Crystal & Space group & System & Theory & Plasma energy of the free electrons [eV] & expt. \\
\hline
Ba2Sr2Hg & I4/mmm & wavelength: 555, thickness: 10 & PBEsol, from the optical spectrum & 2.40 & - \\
LuNiGa2 & Cmcm & - & r²SCAN, from the optical spectrum & 4.24 & - \\
ScGaAl2 & P4/mmm & wavelength: 633, thickness: 10 & PBE, from the optical spectrum & 5.90 & - \\
CaB2C6 & P6/mmm & - & r²SCAN, from the optical spectrum & 1.70 & - \\
CoPtCu2Au7O2 & P3m1 & wavelength: 633, thickness: 10 & r²SCAN+rVV10, from the optical spectrum & 5.89 & - \\
Mg2CdZn3 & P63/mmc & - & r²SCAN, from the optical spectrum & 5.51 & - \\
BiGeTe & P4/nmm & wavelength: 250, thickness: 10 & r²SCAN, from the optical spectrum & 4.34 & - \\
CaHf2S4 & P2/m & - & r²SCAN, from the optical spectrum & 4.13 & - \\
MgNiB & Pnma & - & r²SCAN, from the optical spectrum & 4.96 & - \\
MgAgAl & Imma & - & r²SCAN, from the optical spectrum & 5.46 & - \\
Sc2RhH2 & I4/mmm & - & r²SCAN+rVV10, from the optical spectrum & 4.13 & - \\
Hg3Se & P4/mmm & wavelength: 633, thickness: 10 & r²SCAN, from the optical spectrum & 5.82 & - \\
Sr2In5Al & P4/mmm & - & r²SCAN, from the optical spectrum & 6.35 & - \\
Li3HgSe & P4/nmm & - & r²SCAN+rVV10, from the optical spectrum & 3.33 & - \\
Mg4AlB & P6/mmm & wavelength: 250, thickness: 10 & PBE, from the optical spectrum & 5.13 & - \\
CaMg2Sn2 & I4/mmm & - & r²SCAN, from the optical spectrum & 6.58 & - \\
merenskyite (PdTe2) & - & - & r²SCAN, from the optical spectrum & 5.35 & plasma energy = 4.5 eV (roughly, in the basal plane, at a low temperature, from the optical conductivity's spectral weight, on a single crystal) \\
MgZnAl & Amm2 & - & r²SCAN, from the optical spectrum & 5.86 & - \\
CaScTaN3 & P3m1 & - & r²SCAN+rVV10, from the optical spectrum & 4.01 & - \\
MgAl & P4/mmm & - & r²SCAN, from the optical spectrum & 9.51 & - \\
Lu2RhIr & Fm-3m & wavelength: 633, thickness: 10 & r²SCAN, from the optical spectrum & 4.17 & - \\
YNi2P2 & I4/mmm & - & r²SCAN, from the optical spectrum & 4.25 & - \\
Li6HgBi & P-6m2 & - & r²SCAN+rVV10, from the optical spectrum & 3.51 & - \\
Y2MgPd2 & P4/mbm & - & r²SCAN, from the optical spectrum & 3.90 & - \\